monoclinic HfTiV2N4 (space group P2/m)
functional: MACE-MPA-0 (machine-learned potential)
incompressibility: 243 GPa

rhombohedral CuZnO2 (space group R3m)
functional: MACE-MPA-0 (machine-learned potential)
incompressibility: 119 GPa

tetragonal CoCu (space group P4/nmm)
functional: PET-OMat-S (machine-learned potential)
incompressibility: 162 GPa

orthorhombic Ba3Al2Pb2 (space group Immm)
functional: vdW-DF-C09
incompressibility: 34 GPa

trigonal TiAl5 (space group P-3m1)
functional: EAM (force field)
incompressibility: 76 GPa

B2 CoTi (space group Pm-3m)
functional: EAM (force field)
incompressibility: 129 GPa
lab value: bulk modulus = 154 GPa

trigonal Hg2Cd2S3Se (space group P3m1)
functional: PBE+D3
incompressibility: 54 GPa

rhombohedral Pb2CGe (space group R3m)
functional: PET-OMAD-S (machine-learned potential)
incompressibility: 51 GPa

Li2NiH4 (space group I4/mmm)
functional: PBE
incompressibility: 31 GPa

cubic palladium(II) sulfide (PdS) (space group Fm-3m)
functional: MACE-MPA-0 (machine-learned potential)
incompressibility: 113 GPa

tetragonal In2GaP3 (space group I-4m2)
functional: PET-MAD-S 1.6 (machine-learned potential)
incompressibility: 69 GPa

B2 ScAg
functional: CHGNet 0.3.0 (machine-learned potential)
incompressibility: 63 GPa

Y6ScGaN8 (space group C2/m)
functional: SevenNet-l3i5 (machine-learned potential)
incompressibility: 165 GPa

CaB6 (space group Pm-3m)
functional: r2SCAN
incompressibility: 155 GPa
lab value: bulk modulus = 170 GPa (powder, synchrotron XRD in a diamond anvil cell at room temperature)

orthorhombic ZrTeO4 (space group Cmmm)
functional: PBEsol
incompressibility: 180 GPa

IrAgNiAl9 (space group P4mm)
functional: MACE-MPA-0 (machine-learned potential)
incompressibility: 116 GPa